Computed values

| Compound | Symmetry | Functional | Volume [Å³ per atom] | observed |
|---|---|---|---|---|
| OsO2F3 | P2_1/c | r2SCAN+rVV10 | 13 | volume = 13.59 Å³/atom (133 K, diffraction) |